Simulation summary

InSb$_2$Se$_4$Br (space group No. 12) (on the r2SCAN+rVV10 structure) was studied in G0W0 from r2SCAN, plus r2SCAN's shift by spin-orbit coupling, where its theoretical least direct gap equals 1.72 eV. In the lab, it shows a band gap of 1.35 eV (UV-vis diffuse reflectance). Tl3AsSe3 (space group R3m) was studied in r2SCAN0, where its theoretical least direct gap equals 2.14 eV. As measured, it has a band gap of 1.3 eV. Within B3LYP, RbY(TeO$_3$)$_2$ (space group No. 62) is found to have a theoretical least direct gap of 5.04 eV. Within RPBE, rock-salt lead monoselenide (space group No. 225) is found to have a theoretical least direct gap of 0.63 eV. Experimentally, it has a smallest direct gap of 0.29 eV (rocksalt, 300 K). Within r2SCANh, alpha-MnMoO4 (space group C2/m) is found to have a theoretical least direct gap of 3.10 eV. K$_4$Ge(P$_2$S$_6$)$_2$ (space group No. 15) (on the r2SCAN+rVV10 structure) was studied in TASK, where its theoretical least direct gap equals 2.98 eV. Na2ZnGe2Se6 (space group I4/mcm) (on the r2SCAN+rVV10 structure) was studied in PBEsol-1/2, where its theoretical least direct gap equals 2.09 eV. Ga4SnSe7 (space group Pc) was studied in HSE06 hybrid DFT, where its theoretical least direct gap equals 2.62 eV. In experiments on it, the band gap is 2.55 eV. Ta2NiS5 (space group Cmcm) (on the r2SCAN+rVV10 structure) was studied in HSE06 hybrid DFT, where its theoretical least direct gap equals 0.43 eV. In experiments on it, the band gap is 0.27 eV (orthorhombic layered Cmcm, single crystal, infrared spectroscopy). Within DFT (PBEsol), dimorphite (tetraarsenic trisulfide) (space group No. 62) is found to have a theoretical least direct gap of 1.73 eV. calcium zinc oxysulfide (space group No. 186) was studied in PBE0, where its theoretical least direct gap equals 4.66 eV. As measured, it has an optical gap of 4.5 eV (the peak of the host exciton's band, not its onset, at 10 K, by luminescence excitation spectroscopy, on a powder). Within LAK, mixed-valence perovskite CsAuI$_3$ is found to have a theoretical least direct gap of 0.98 eV. When CsAuI3 (I4/mmm) is measured, the band gap is 1.06 eV (powder, optical absorption edge). Tl$_2$CdSnSe$_4$ (space group No. 121) was studied in r2SCAN meta-GGA, where its theoretical least direct gap equals 1.06 eV. Experimentally, Tl2CdSnSe4 (I-42m) has a band gap of 1.32 eV (300 K, optical absorption). cadmium tetraphosphide (space group No. 14) (on the r2SCAN structure) was studied in r2SCAN0, where its theoretical least direct gap equals 1.96 eV. Measurements on CdP4 (P21/c) find a band gap of 0.91 eV. Within r2SCAN0, brannerite-type magnesium metavanadate is found to have a theoretical least direct gap of 5.44 eV. Within HSE06, corrected for spin-orbit coupling, Hg2SO4 (space group P2/c) is found to have a theoretical least direct gap of 4.27 eV. bismuth copper selenium oxide (space group No. 129) (on the r2SCAN structure) was studied in DD-RSH-CAM, where its theoretical least direct gap equals 1.37 eV. CsSmCdSe3 (space group Cmcm) was studied in BEEF-vdW (remark: 4f levels left out), where its theoretical least direct gap equals 2.07 eV. When it is measured, the band gap is 2.47 eV (single crystal, (010) face). chalcopyrite silver aluminum ditelluride was studied in r2SCAN meta-GGA, where its theoretical least direct gap equals 1.69 eV. When it is measured, the band gap is 2.27 eV (300 K, room-temperature measurement quoted from Tell et al.). Tl2TeBr6 (space group P4/mnc) was studied in PBE0, where its theoretical least direct gap equals 3.70 eV. When Tl2TeBr6 (P4/mnc) is measured, the optical gap is 2.06 eV (optical). Within PBE0, La$_4$InSbS$_9$ (space group No. 92) (on the r2SCAN structure) is found to have a theoretical least direct gap of 3.90 eV. In experiments on it, the optical gap is 2.07 eV. Within LAK, NaYTe$_4$O$_{10}$ (space group No. 133) (on the r2SCAN structure) is found to have a theoretical least direct gap of 3.94 eV. Within HSE06+D3, post-perovskite calcium iridate is found to have a theoretical least direct gap of 1.48 eV. Within rVV10, B6P (space group R-3m) is found to have a theoretical least direct gap of 2.57 eV. Within PBE0, CsErZnSe$_3$ (space group No. 63) (on the r2SCAN+rVV10 structure) (remark: 4f levels left out) is found to have a theoretical least direct gap of 3.81 eV. As measured, it has an optical gap of 2.56 eV (for the face normal to the 10.9 Å axis, at an unstated temperature, by optical absorption, on a single crystal). spinel Sn3N4 (space group Fd-3m) (on the r2SCAN structure) was studied in LC-ωPBE, where its theoretical least direct gap equals 6.89 eV. In the lab, it shows a band gap of 1.55 eV (γ, spinel). Within HISS, rock-salt barium monotelluride (on the r2SCAN+rVV10 structure) is found to have a theoretical least direct gap of 2.95 eV. Within HSEsol, tetragonal palladium monosulfide is found to have a theoretical least direct gap of 1.15 eV. Experiment gives it a band gap of 1.6 eV (approximate, n-type). Within HSE06 hybrid DFT, B1 lithium chloride is found to have a theoretical least direct gap of 7.78 eV. Experiment gives LiCl (Fm-3m) a band gap of 9.5 eV (approximate, exciton absorption not clearly separated, optical absorption). Within HSE06+D3, EuCdGeS$_4$ (space group No. 40) is found to have a theoretical least direct gap of 2.05 eV. Experimentally, EuCdGeS4 (Ama2) has a band gap of 2.5 eV (orthorhombic). Within B3LYP, Pb$_7$O$_4$(BO$_3$)Br$_3$ (space group No. 15) (remark: it relaxed far from the starting structure) is found to have a theoretical least direct gap of 3.62 eV. Within RPBE, CaSnSiO$_5$ (space group No. 15) is found to have a theoretical least direct gap of 3.15 eV.